Crystal; Space group; System; Functional; Result; measured
C5FeO5; C2/c, no. 15; -2% biaxial strain in the (001) plane; HSE06+D3; "calculated direct gap E_g,dir 4.943 eV; energy relative to the unstrained structure 1.176 meV/atom; mean in-plane stress σ_∥ (positive = tensile) -0.334 GPa"; -
HfNO2Y; I212121, no. 24; at 5 GPa; DFT-HSE06; "calculated direct gap E_g,dir 4.272 eV; hole effective mass (harmonic mean over directions) 0.970 m₀"; -
Mg4O8SnTi; P-1, no. 2; -1.5% biaxial strain in the (001) plane, other dimensions held; DFT-HSE06; calculated direct gap E_g,dir 4.428 eV; -
Al2C6Cl10N2S4; P-1, no. 2; at 1.5 GPa; rVV10; calculated direct gap E_g,dir 0.783 eV; -
urea (CH4N2O); P-421m; at 6 GPa; HSE06+D3; "calculated direct gap E_g,dir 6.986 eV; hole effective mass (harmonic mean over directions) 4.301 m₀"; CH4N2O (P-421m) at ambient pressure: optical gap = 6.18 eV (optical data)
Br3F; Cmc21; at 6 GPa; r2SCAN+D3(BJ); calculated direct gap E_g,dir 1.694 eV; -
AlTeF; P-1; -; DD-RSH-CAM; calculated direct gap E_g,dir 3.427 eV; -
Bi2O6Zn; Pnnm, no. 58; -; DFT-HSE06; "calculated direct gap E_g,dir 1.255 eV; median optical transition energy E_med 4.605 eV"; Bi2O6Zn (P42/mnm): optical gap = 1.53 eV (diffuse reflectance)